{"compound": "Cd2SeTe", "space_group": "P-4m2", "system": "-1.5% uniaxial strain along [001]", "method": "Stillinger-Weber (force field)", "volume [A^3/atom]": 31}
{"compound": "SrMgAl₃", "space_group": "I-4m2", "method": "revTPSS", "volume [A^3/atom]": 23}
{"compound": "ZrTaAlC", "space_group": "P6₃mc", "method": "LDA", "volume [A^3/atom]": 15}
{"compound": "VWMoRu", "space_group": "F-43m", "method": "PET-OMAD-S (machine-learned potential)", "volume [A^3/atom]": 14}
{"compound": "HgSnS", "space_group": "Pmn21", "method": "sX-LDA", "volume [A^3/atom]": 27}
{"compound": "Zn₄Cu₄As₃P", "space_group": "I4mm", "method": "HSE", "volume [A^3/atom]": 15}
{"compound": "wurtzite AlP", "space_group": "P6₃mc", "system": "external pressure of 2 GPa", "method": "PBEsol+D3(BJ)", "volume [A^3/atom]": 20}
{"compound": "LuScTi4Co6", "space_group": "I4/mmm", "system": "at 2.5 GPa", "method": "r²SCAN", "volume [A^3/atom]": 14}
{"compound": "Rb₂AuI", "space_group": "Cmcm", "method": "PET-MAD-S 1.6 (machine-learned potential)", "volume [A^3/atom]": 43}
{"compound": "ScGaAlN3", "space_group": "P3m1", "system": "-1.5% biaxial strain in the (0001) plane", "method": "TM", "volume [A^3/atom]": 9}
{"compound": "CdPb2Zn2Se5", "space_group": "R3m", "method": "HSE", "volume [A^3/atom]": 30}
{"compound": "Cs2AgCl7", "space_group": "I4/mmm", "system": "+2.4% uniaxial strain along [001]", "method": "r²SCAN", "volume [A^3/atom]": 32}
{"compound": "Ti6O", "space_group": "P-31m", "experiment": "volume = 15.43 Å³/atom (diffraction)", "method": "HISS", "volume [A^3/atom]": 15}
{"compound": "YAu2Ge2", "space_group": "I4/mmm", "system": "at 9 GPa", "method": "r2SCAN+SOC", "volume [A^3/atom]": 18}
{"compound": "HfPd₅Al", "space_group": "P4/mmm", "method": "r²SCAN", "volume [A^3/atom]": 16}
{"compound": "TaPtGa", "space_group": "P6₃/mmc", "method": "GGA-PBEsol", "volume [A^3/atom]": 15}
{"compound": "TaNbRu₄Ni₂", "space_group": "I4/mmm", "method": "optB86b-vdW", "volume [A^3/atom]": 14}
{"compound": "RhCd₂Zn₃", "space_group": "P4/mmm", "method": "r²SCAN", "volume [A^3/atom]": 16}
{"compound": "MnRh2Al3", "space_group": "P4/mmm", "method": "GGA-PBEsol", "volume [A^3/atom]": 13}
{"compound": "ScVO₄", "space_group": "P2/c", "experiment": "ScVO4 (I41/amd): volume = 11.79 Å³/atom (296 K, diffraction)", "method": "PET-OMAD-S (machine-learned potential)", "volume [A^3/atom]": 10}
{"compound": "KClF₂", "space_group": "R-3m", "method": "r²SCAN", "volume [A^3/atom]": 23}
{"compound": "Ni₃C", "space_group": "R-3c", "system": "uniaxial [11-20] strain of +2%", "method": "r2SCAN+rVV10", "volume [A^3/atom]": 10}
{"compound": "monoclinic InNbO₄", "system": "external pressure of 8 GPa", "experiment": "InNbO4 (P2/c) at ambient pressure: volume = 11.96 Å³/atom (diffraction)", "method": "rev-vdW-DF2", "volume [A^3/atom]": 12}
{"compound": "CaIr₂SiP", "space_group": "I4mm", "method": "HSE", "volume [A^3/atom]": 16}
{"compound": "Hg₂ZnSeTe₂", "space_group": "Imm2", "method": "HSE", "volume [A^3/atom]": 31}
{"compound": "LaLuAg₂Cu₂Zn₆", "space_group": "Imm2", "system": "(010) plane strained biaxially by -0.8%", "method": "HSEsol", "volume [A^3/atom]": 17}
{"compound": "NiSe₆I₂", "space_group": "P-1", "method": "r2SCAN+rVV10", "volume [A^3/atom]": 28}
{"compound": "delafossite CuInO₂", "space_group": "R-3m", "system": "uniaxial [0001] strain of +0.5%", "experiment": "unstrained CuInO2 (R-3m): volume = 13.60 Å³/atom (diffraction)", "method": "GGA-PBEsol", "volume [A^3/atom]": 14}
{"compound": "4H-ZnS", "experiment": "volume = 19.81 Å³/atom (4-layer polytype, diffraction)", "method": "HSE", "volume [A^3/atom]": 20}
{"compound": "Sr₂NiAuP₂", "space_group": "P-6m2", "method": "WC", "volume [A^3/atom]": 21}
{"compound": "Zr3AlC", "space_group": "Pm-3m", "method": "LAK", "volume [A^3/atom]": 19}
{"compound": "linzhiite (FeSi₂)", "system": "uniaxial [001] strain of +2%", "experiment": "unstrained FeSi2 (P4/mmm): volume = 12.88 Å³/atom (diffraction)", "method": "LDA", "volume [A^3/atom]": 12}